Simulation summary

- CuAlP2Se6 (P31c): r2SCAN+rVV10 V/N 23.1 A^3/atom
- BiMnTaO6 (P-31c): r2SCAN+U E_form -2.28 eV atom⁻¹
- CaIr2P2 (P3221): DFT-PBE crystal density 8.90 g cm⁻³, decomposition energy (negative if stable) -19 meV/atom, cohesive energy (E_coh) 5.61 eV atom⁻¹
- Na3CrCl6 (P-31c): PBEsol+DMFT at 600 K, paramagnetic largest equal-time local moment along one axis in DMFT 3.22 μ_B, maximum single-axis long-lived local moment of the paramagnetic phase from DMFT 3.1 μ_B, calculated energy gap of the paramagnetic state from dynamical mean-field theory 2.2 eV
- LaIBr (P63mc): r2SCAN+rVV10 magnetization M 0.00 μ_B/atom
- Ba2SrWO6 (C2): HSEsol magnetization M 0.00 μ_B/atom
- C15 NdIr2: DFT-PBE (remark: 4f moments left out) magnetization M 0.00 μ_B/atom [experimental value: saturation moment per atom = 0.49 μB (cubic Laves)]
- FeS (iron monosulfide) (P42/mnm): r2SCAN+rVV10 V/N 18.6 A^3/atom [experimental value: FeS (P-62c): volume = 15.09 Å³/atom (diffraction)]